Computed values

Calculations on α-Mg3Bi2 [P-3m1] with DFT (LDA) (remark: without LO-TO splitting) yield a maximum zone-center phonon frequency (no LO-TO splitting) of 235 1/cm.
With Vashishta (force field), we obtain for 4H-silicon carbide ((101̄0) in-plane biaxial strain of -0.5%) an average volume per atom of 10 Å³ per atom. Experiment gives unstrained SiC (R3m) a volume of 10.33 Å³/atom (diffraction).
With DFT-PBEsol, we obtain for Cs₃AgO [#194] ((101̄0) in-plane biaxial strain of -2%) (remark: doubtful) an effective mass of electrons of 0.54 m_e.
With DFT-PBE, we obtain for Ga₄Al₂P₃As₃ [#115] an average volume per atom of 22 Å³ per atom.
Calculations on SrPbTi₂O₆ [#225] with DFT-HSE06 yield a calculated lowest direct bandgap of 3.306 eV.
With PBE0@PBE, we obtain for a sheet of In2SeS (+2% uniaxial strain in its plane, at right angles to a shortest lattice vector) a calculated band gap Eg of 3.1 eV.
Calculations on ordered GeSe₀.₂₅S₀.₇₅ [#221] with PET-OMat-S (machine-learned potential) yield a Hill shear modulus of 33.22 GPa, an E_Hill of 83.22 GPa, a second-order elastic constant C11 of 147.5 GPa, a second-order elastic constant C12 of 10.27 GPa, a second-order elastic constant C44 of 19.48 GPa and a Poisson's ratio (Voigt–Reuss–Hill average) of 0.252.
With optB86b-vdW, we obtain for BiSbTe3 [R3m] (at 3 GPa) (remark: doubtful: the gap is so narrow that the bands may be crossed or inverted) a calculated band gap Eg of 0.0 eV.
Calculations on stishovite (silica) (+3.6% shear deformation between [100] and [001]) with DFT (LDA) (remark: without LO-TO splitting) yield a maximum zone-center phonon frequency (no LO-TO splitting) of 945 1/cm. Measurements on unstrained SiO2 (rutile (stishovite), P42/mnm) find a highest zone-centre phonon of 967 cm⁻¹ (Raman scattering).
Calculations on YAl₂N₃ [#71] with DFT-PBE yield a calculated lowest direct bandgap of 1.959 eV.
With DFT (LDA), we obtain for ordered MoS₀.₂₅Se₁.₇₅ [#6] ((001) in-plane biaxial strain of +1.5%) a reciprocal of the direction-averaged inverse hole effective mass of 0.831 m_e.
With PBE+U, we obtain for ScMn₃B₄O₁₂ [#155] a maximum site-projected spin moment of 4.100 μ_B.